How well do first-principles methods describe ErIrGe2 (Immm)?

Volume
- calculated, r²SCAN: 18.61 Å³/atom
- measured: 18.43 Å³/atom (diffraction)